DFT results

At the GGA-PBEsol level, a fcc palladium(001) slab (21.3 Å thin film) shows a work function of 5.22 eV. In experiments on Pd (Fm-3m), the work function is 5.22 eV (polycrystal, photoelectric effect).
According to PW91, a slab cut parallel to the (110) plane of zirconium monosulfide (ZrS) (approximately 8 Å thick, with Te on the outermost S sites) has a work function of 3.94 eV.
According to WC, a TaAl(11-20) slab (space group P-6m2, No. 187) (4.4 Å thin film) has a work function of 4.07 eV.
At the rSCAN level, a bct tin(101) slab (space group I4/mmm, No. 139) (11.0 Å thin film) shows a work function of 4.23 eV. In the lab, Sn (β, tetragonal, I41/amd) shows a work function of 4.38 eV (photoelectric).
According to WC, the (10-11) surface of Ba2P (space group R-3m) (3.9 Å film) has a work function of 2.29 eV.
According to r²SCAN, a W4Mo(0001) slab (space group R-3m, No. 166) (4.5 Å thin film) has a work function of 3.95 eV.
At the GGA-PBEsol level, a (0001)-oriented surface of germanium (Ge) (space group P6_3/mmc, No. 194) (12.4 Å thin film) shows a work function of 4.12 eV. In the lab, Ge (diamond, Fd-3m) shows a work function of 5 eV.
At the GGA-PBEsol level, a NbAl(11-20) slab (space group P-6m2, No. 187) (10.3 Å thin film) shows a work function of 3.88 eV.
According to GGA-PBE, a pyrite-type palladium diselenide(110) slab (9.0 Å thin film) has a work function of 4.85 eV. When PdSe2 (puckered pentagonal layered, Pbca) is measured, the work function is 4.88 eV (film, 20 layers, Kelvin probe force microscopy).
At the GGA-PBEsol level, the (110) surface of rock-salt TaC (space group Fm-3m) (7.9 Å film) shows a work function of 4.10 eV. When TaC (Fm-3m) is measured, the work function is 3.8 eV.
At the GGA-PBE level, a Ta2WMo2(010) slab (space group Fmmm, No. 69) (4.6 Å thin film) shows a work function of 4.78 eV.
At the GGA-PBE level, a PdNi2(101) slab (space group I4/mmm, No. 139) (7.7 Å thin film) shows a work function of 4.69 eV.
According to GGA-PBEsol, a SnSi3CGe3(010) slab (space group Cm, No. 8) (7.6 Å thin film) has a work function of 4.01 eV.
At the SCAN level, As_{Te} (next to 1 Bi and 2 Sb) in a sheet of Bi2Sb2SeTe5 (As doping level: 10%) shows a work function of 5.29 eV.
According to GGA-PBE, a gamma-molybdenum monocarbide(11-20) slab (space group P-6m2, No. 187) (7.2 Å thin film) has a work function of 3.89 eV. In the lab, MoC (phase not stated) shows a work function of 3.8 eV.
At the GGA-PBE level, a NbNiAl2(100) slab (space group I-4m2, No. 119) (3.8 Å thin film) shows a work function of 3.94 eV.
According to GGA-PBE, a sheet of Hf2Te3S3 (remark: doubtful) has a work function of 4.66 eV.
According to optB88-vdW, a Rb2PdTe2(100) slab (space group Immm, No. 71) (6.0 Å thin film) has a work function of 3.16 eV.
According to GGA-PBEsol, a HfZr2CN2(10-10) slab (space group P-3m1, No. 164) (5.6 Å thin film) has a work function of 3.58 eV.
According to PW91, the (001) surface of ZrPtSi (space group Pnma) (11.4 Å film) has a work function of 3.56 eV.
According to GGA-PBE, the (110) surface of fluorite-type CoSi2 (space group Fm-3m) (5.6 Å film) has a work function of 4.81 eV. Experimentally, CoSi2 (Fm-3m) has a work function of 4.4 eV.
According to r2SCAN+D4, a rhombohedral bismuth(0001) slab (11.6 Å thin film) (remark: doubtful) has a work function of 4.21 eV. In experiments on Bi (R-3m), the work function is 4.22 eV (relatively uncertain, photoemission).
According to r²SCAN, the (110) surface of rutile HfO2 (space group P42/mnm) (3.5 Å film) has a work function of 5.91 eV. In the lab, HfO2 (phase not stated) shows a work function of 2.82 eV (apparent (Richardson) work function, above 1500 K, thermionic emission).
According to GGA-PBE, a V2MnCoSb2(11-20) slab (space group R3m, No. 160) (6.2 Å thin film) (remark: doubtful) has a work function of 4.30 eV.